WC predicts that RbK2Br3 (space group P-3m1) (on the lattice of RbK2I3) has a calculated minimum direct band gap of 3.887 eV.
r²SCAN gives B5P2AsBi2 (space group C2) (at 10 GPa) a calculated minimum direct band gap of 1.692 eV.
GGA-PBEsol gives K2InCl5 (space group C2) (on the lattice of K2InBr5) a calculated minimum direct band gap of 3.654 eV.
GW (G0W0@HSE06) predicts that Zn2CdHgS3Se (space group Pm) (-1.2% biaxial strain in the (001) plane) has a calculated minimum direct band gap of 1.847 eV.
GW (G0W0@r²SCAN) gives LiScO2 (space group I41/amd) a calculated minimum direct band gap of 6.390 eV.
GGA-PBEsol gives Sr2GaPO6 (space group I4/m) (on the lattice of Sr2GaSbO6) a calculated minimum direct band gap of 0.692 eV.
HSE predicts that NaYOsH6 (space group F-43m) has a calculated minimum direct band gap of 4.130 eV, a G_VRH of 49.13 GPa, a modulus of elasticity (Hill average) of 120.6 GPa, a c11 of 141.1 GPa, a c12 of 39.87 GPa and a c44 of 48.16 GPa.
HSE gives h-boron nitride (space group P6_3/mmc) (+4.5% shear strain between [0001] and [1-100]) a calculated minimum direct band gap of 5.833 eV. In the lab, BN (hexagonal (h-BN), P63/mmc) shows a smallest direct gap of 6.45 eV (film, doped, 300 K, photocurrent excitation spectroscopy).
HSE predicts that orthorhombic germanium monosulfide (-1.6% uniaxial strain along [001]) has a calculated minimum direct band gap of 1.735 eV. In the lab, unstrained GeS (Pnma) shows a smallest direct gap of 1.59 eV (single crystal, 295 K, photoreflectance).
HSE predicts that CaZn7O8 (space group P3m1) (+1.5% biaxial strain in the (10-10) plane) has a calculated minimum direct band gap of 2.729 eV.
HSE predicts that Ge3Si5C8 (space group P3m1) has a calculated minimum direct band gap of 3.795 eV.
r²SCANh predicts that Mg2SnSiN4 (space group I-42m) (-4.5% uniaxial strain along [100], other dimensions held) has a calculated minimum direct band gap of 3.387 eV.
v2-sregTM predicts that ZnTe (space group F-43m) (+1.6% uniaxial strain along [111]) has a calculated minimum direct band gap of 1.540 eV. As measured, unstrained ZnTe (F-43m) has a band gap of 2.39 eV (2 K).
DD-r²SCANH+SOC predicts that Cd4S2SeTe (space group P-4m2) has a calculated minimum direct band gap of 1.579 eV.
LC-ωPBE predicts that PbSiO3 (space group Pm-3m) (-4.5% biaxial strain in the (001) plane) has a calculated minimum direct band gap of 8.027 eV.
MVS predicts that Hg3Se2Cl2 (space group I2_13) (on the lattice of Hg3Te2Cl2) has a calculated minimum direct band gap of 2.951 eV. Measurements on unstrained Hg3Se2Cl2 (I213) find a band gap of 3.2 eV.
evGW@r²SCAN predicts that NaS (space group P-1) has a calculated minimum direct band gap of 4.921 eV.
TPSSh gives MgTiRhTl (space group F-43m) a calculated minimum direct band gap of 1.474 eV.
GGA-PBEsol predicts that NaIrTe2 (space group P6_3/mmc) (-0.75% biaxial strain in the (0001) plane) has a calculated minimum direct band gap of 0.640 eV.
r²SCAN0 gives Na2SiP2 (space group Ibam) a calculated minimum direct band gap of 2.893 eV.
LDA predicts that BaAgBSe3 (space group C2/m) (at 6 GPa) has a calculated minimum direct band gap of 0.736 eV.
HSE predicts that Hf2N2S (space group P-3m1) has a calculated minimum direct band gap of 2.976 eV.
GGA-PBEsol gives germanium dioxide (space group Pna2_1) (-0.5% uniaxial strain along [100]) a calculated minimum direct band gap of 3.704 eV. Measurements on unstrained GeO2 (rutile, P42/mnm) find a band gap of 4.68 eV.
HSE predicts that ScBi2SbS6 (space group P1) (+2.4% uniaxial strain along [001]) has a calculated minimum direct band gap of 2.514 eV.
HSE predicts that Rb2SiGeH6 (space group Pm) has a calculated minimum direct band gap of 3.228 eV.
HSE predicts that HfOSe (space group P4/nmm) has a calculated minimum direct band gap of 1.647 eV.
r²SCAN+D3(BJ)-ATM gives YGaV2O8 (space group I-4) (on the lattice of YScV2O8) a calculated minimum direct band gap of 2.180 eV.
LDA predicts that CsRhTe2 (space group R-3m) has a calculated minimum direct band gap of 0.571 eV.
GGA-PBEsol predicts that Ti3N2O3 (space group Cmcm) has a calculated minimum direct band gap of 1.589 eV.
DD-r²SCANH predicts that cubic Ba2BiTaO6 (space group Fm-3m) has a calculated minimum direct band gap of 4.159 eV. In experiments on Ba2BiTaO6 (R-3), the band gap is 3.2 eV (film, 40 nm, optical absorption).
LDA predicts that Cs3RbSe2 (space group P-4m2) has a calculated minimum direct band gap of 1.527 eV.
M11 predicts that KBC (space group P6_3/mmc) has a calculated minimum direct band gap of 5.426 eV.